Simulation summary

[SCAN] ordered AuCl0.5Br0.5 (I4_1md): theoretical smallest direct gap = 2.147 eV
[DFT (PBEsol)] Mg2CdHg3O6 (R3): atomic volume = 15.1 Å³ per atom
[DFT (PBE)] Pt7Rh3 (P3m1) (remark: doubtful): maximum local spin moment = 0.041 μ_B
[PBE0] YGaO3 (R32), ordered, space group R32, 57% unlike pairs (remark: doubtful: it includes the strain energy of another functional's geometry): ΔE relative to the R32 ordered structure (71% unlike pairs) = 1.183 meV atom⁻¹
[LAK] GeSb2Se4 (R-3m): atomic volume = 26.4 Å³ per atom
[PET-MAD-S 1.6 (machine-learned potential)] ordered In0.5Al0.5As0.25P0.25Sb0.5 (Pmm2), uniaxial strain ∥ [100]: -4.5%, transverse dimensions constant: strain energy per atom = 17.32 meV atom⁻¹, uniaxial stress (tension positive) = -4.485 GPa
[DFT-LDA] MnNi3N (P4/mmm) (remark: doubtful: it includes the strain energy of another functional's geometry): E_form = -0.19 eV atom⁻¹
[rev-vdW-DF2] W2O5 (Cmmm), (001) biaxial strain, ε_∥ = +1%, ε_⊥ = 0: theoretical energy gap = 0.00 eV
[DFT-LDA] ZrS2, 2D sheet, ε = +4% along the shortest lattice translation, zero transverse strain: theoretical energy gap = 1.07 eV
[DFT (PBE)] HfO2 (Pca2_1), (001) plane strained biaxially by -2.4%: strain energy per atom = 19.57 meV atom⁻¹, mean biaxial stress (tension positive) = -11.64 GPa
[AM05] Zr3Ag (Pm-3m), (001) biaxial strain, ε_∥ = -1.5%, ε_⊥ = 0: lowest optical phonon frequency at Γ (imaginary shown as negative) = 120.3 cm-1
[PBE+D3(BJ)] ordered In0.75Al0.25P0.5Sb0.5 (Amm2): E_form = -0.12 eV atom⁻¹
[DFT (r2SCAN)] Zn2VP2O9 (I4cm): maximum local spin moment = 1.090 μ_B; vs experimental value: ordered moment 0.66 μB (for V, 1.5 K, neutron powder diffraction)
[hybrid DFT (HSE06)] ZrSe2, 2D sheet, using the PtSe2 cell parameters: valence band maximum below the vacuum level = 5.92 eV
[PBE+D3(BJ)] 2H-WSe2 (P6_3/mmc): theoretical energy gap = 0.86 eV; vs experimental value: band gap 1.25 eV (an indirect gap, at an unstated temperature)
[DFT (PBE)] Ti2PtNiSi2 (P2_1/m): E_form = -0.92 eV atom⁻¹